Calculated properties

At the PW91 level, the (11-20) surface plane of WC-type NbN (#187) (7.4 Å thick film) shows a computed bandgap energy of 0.00 eV. Experiment gives bulk NbN (Fm-3m) a band gap of 0 eV (a metal, no gap).
According to PBE+D3(BJ), a sheet of MoSTe (Cm) (2 layers) has a cleaving energy of 0.54 J/m².
At the rev-vdW-DF2 level, a 2D form of CdI2-type TiTe2 (2-layer) shows a cleaving energy of 0.43 J/m².
According to PBE, the (11-20) surface plane of ZrNbN2 (#187) (6.1 Å thick film) has a specific surface energy of 2.26 J/m².
According to PBE, PdNiSi2 (#11) has a unit cell dimension a of 5.409 Å, a b-axis length of 3.410 Å, a cell parameter along the c axis of 5.938 Å, a calculated density of 6.710 g/cm3, a mean nearest-neighbour distance of 2.352 Å and a conventional unit cell angle β of 90.47 degrees.
According to PBEsol, the (10-10) surface plane of Co2NiSi6 (#164) (13.1 Å thick film) has an E_vac − E_F of 4.94 eV.
At the PBE level, a neutral S-on-W antisite in a sheet of WMoS4 (36 atoms per supercell) shows an EA of 4.99 eV.
According to r²SCAN+D3(BJ), a 2D form of α-Sb2Te3 (1 ML) has a mean nearest-neighbour distance of 3.026 Å, a distance between the outermost atomic planes of 7.380 Å and a unit cell dimension a of 4.260 Å.
According to PBEsol, a neutral Ge interstitial in SiGe (P21/m) (under +2% of biaxial strain in the (001) plane ({110} on the underlying cubic axes), 64-atom cell) has a largest displacement of a host atom of 0.191 Å.
According to LDA, HfZr2Se6 (#148) has a computed bandgap energy of 0.27 eV.
According to PBEsol, the (11-20) surface of InGaSb2 (P3m1) (8.9 Å film) has a computed bandgap energy of 0.90 eV. In the lab, bulk Ga0.5In0.5Sb (alloy, F-43m) shows a band gap of 0.34 eV.
According to LDA, a Sc dopant on a Zr site in ZrCo2 (#227) (1 of 8 replaced) has a substitutional energy of -0.11 eV.
According to PBE+D3(BJ), a neutral W vacancy (site 2 of 3) in NbW3S8 (#25) (24 atoms per supercell) has a mean outward displacement of first-shell atoms from the defect site of 0.045 Å and a largest displacement of a host atom of 0.113 Å.
According to PBE, the (11-20) surface plane of In3P2As (#156) (4.3 Å thick film) has a specific surface energy of 0.42 J/m².
At the PBEsol level, a Te dopant on a Br site in rock salt LiBr (#225) (1 of 16 replaced) shows a net spin magnetic moment per cell of 1 μB and a largest single-site spin moment (m_max) of 0.364 μB.
According to r²SCAN, ZnCdSn2O6 (#146) has an effective mass of electrons of 0.21 m0.
According to PBEsol, the (110) surface plane of Li3Ag (#225) (4.5 Å thick film) has a specific surface energy of 0.61 J/m².
At the r²SCAN level, a vanadium dopant on a Sn site (site 1 of 2) in SnGeSiN4 (#6) (1 of 4 replaced) shows a net spin magnetic moment per cell of 1 μB and a largest single-site spin moment (m_max) of 0.706 μB.
According to MACE-MPA-0 (machine-learned potential), a neutral Se interstitial in W3MoS7Se (P3m1) (48-atom cell, from the pure elements) (remark: doubtful: it includes the strain energy of another functional's geometry) has a ΔE_f of 3.39 eV.
At the PBE level, the (110) surface plane of TaTiRu2 (#123) (8.7 Å thick film) (remark: doubtful: it includes the strain energy of another functional's geometry) shows a specific surface energy of 2.17 J/m².
According to PBE+D3(BJ), a sheet of BiSbSeTe2 (R3m) (1 layer) (remark: doubtful) has an IP of 5.09 eV.
At the BLYP level, the (100) surface plane of MgTaNbO6 (#113) (9.5 Å thick film) shows an EA of 4.96 eV.
At the HSE06 level, a neutral native Cd interstitial in HCdOCl (#186) (32 atoms per supercell) shows a computed max. energy gap near E_F of 1.952 eV and a computed energy gap between occupied and unoccupied states of 1.583 eV.
According to HSE06@PBE, a 2D form of orthorhombic GeSe (2-layer) has an EA of 3.30 eV. Experimentally, GeSe (Pnma) has an electron affinity of 4.27 eV (ionisation energy less the band gap).
According to TPSS, SnOS (#198) has a computed max. energy gap near E_F of 0.335 eV and a computed energy gap between occupied and unoccupied states of 0.335 eV.
According to r²SCAN, a neutral Si-on-vanadium antisite in ScVSi2S2 (#99) (24-atom supercell, referenced to the pure elements) (remark: doubtful: it includes the strain energy of another functional's geometry) has a ΔE_f of 2.95 eV.
According to PBE, the (010) surface of Pd2Pt4Ge3 (Amm2) (11.6 Å film) (remark: doubtful: it includes the strain energy of another functional's geometry) has a specific surface energy of 1.18 J/m².
At the r²SCAN level, In5GaP3As3 (#157) shows a heat of formation of -0.38 eV per atom.
At the GFN1-xTB (tight binding) level, a Sb dopant on a Sn site in Si4Ge3Sn (#156) (1 of 4 replaced) shows a density of states within about 0.4 eV of the Fermi energy of 0.197 states/eV per atom.
According to BLYP, the (111) surface of NaTl-type LiCd (Fd-3m) (3.8 Å film) (remark: doubtful: it includes the strain energy of another functional's geometry) has a specific surface energy of 0.50 J/m².
According to PET-OMat-S (machine-learned potential), the (10-10) surface of Ni3C (R-3c) (5.2 Å film) has a specific surface energy of 2.17 J/m².
According to PBEsol, a Ga dopant on a Si site in ScInSi2O7 (#5) (1 of 6 replaced) has a unit cell dimension a of 6.495 Å, a b-axis length of 8.709 Å, a cell parameter along the c axis of 4.807 Å, an average distance from the impurity site to the 4 nearest atoms of 1.828 Å and a volume change per atom of 2.377 %.